Calculated properties

r²SCAN predicts that Mg4Zn3O7 (space group R-3m, rhombohedral) (-1.5% [1-100] uniaxial strain) has a unit-cell edge length c of 51.50 Å, a density ρ of 5.114 g cm⁻³, an average nearest-neighbor distance of 2.090 Å, a d_min(Zn–first shell) of 2.109 Å, a longest Zn–X distance (X = first-shell neighbor) of 2.148 Å and a mean transverse normal strain of 0.371 %.

r²SCAN gives NbW2Ge3Si3 (space group I4mm, tetragonal) (biaxially strained by -1% in the (100) plane) a unit-cell edge length c of 24.11 Å, a density ρ of 9.755 g cm⁻³, an average nearest-neighbor distance of 2.637 Å, a d_min(W–first shell) of 2.635 Å, a longest W–X distance (X = first-shell neighbor) of 2.725 Å and an ε⊥ (normal to the (100) plane) of 0.830 %.

When unstrained ZrSiO4 (zircon, I41/amd) is measured, a = 6.607, c = 6.009 Å (natural, slightly radiation-damaged, R200 size fraction, X-ray powder diffraction) and the density is 4.56 g/cm³. r²SCAN predicts that ZrSiO4 (space group I41/amd, tetragonal) (biaxially strained by +1% in the (100) plane) has a unit-cell edge length c of 6.056 Å, a density ρ of 4.561 g cm⁻³, an average nearest-neighbor distance of 1.714 Å, a d_min(O–first shell) of 1.631 Å, a longest O–X distance (X = first-shell neighbor) of 1.632 Å and an ε⊥ (normal to the (100) plane) of -0.519 %.

In the lab, unstrained Mn3TeO6 (Mg3TeO6 type, R-3) shows a = 8.875, c = 10.68 Å (X-ray diffraction) and a density of 5.31 g/cm³ (X-ray density). r²SCAN gives Mn3TeO6 (space group R-3, rhombohedral) (biaxially strained by -2.25% in the (11-20) plane) (remark: not the ground state) a unit-cell edge length c of 10.43 Å, a density ρ of 5.459 g cm⁻³, an average nearest-neighbor distance of 1.968 Å, a d_min(Mn–first shell) of 2.056 Å, a longest Mn–X distance (X = first-shell neighbor) of 2.375 Å and an ε⊥ (normal to the (11-20) plane) of 2.202 %.

GGA-PBEsol predicts that BaSrHf2O6 (space group I-42m, tetragonal) (remark: doubtful) has a unit-cell edge length c of 8.334 Å and a ⟨d⟩ from the Hf site to its 6 NNs of 2.083 Å.

GGA-PBE predicts that InAuSe (space group Cmme, orthorhombic) (remark: doubtful) has a unit-cell edge length c of 6.307 Å.

Experiment gives unstrained Ag (P63/mmc) a = 2.93, c = 4.79 Å (diffraction). r²SCAN predicts that 2H-Ag (biaxially strained by +1.5% in the (11-20) plane) (remark: doubtful: the k-mesh, or the interpolation on it, may be too coarse) has a unit-cell edge length c of 4.808 Å, an average nearest-neighbor distance of 2.866 Å, a d_min(Ag–first shell) of 2.866 Å and a longest Ag–X distance (X = first-shell neighbor) of 2.936 Å.

GGA-PBEsol predicts that Fe2Co3MnNi2 (space group Pmmm, orthorhombic) (remark: doubtful) has a unit-cell edge length c of 7.237 Å.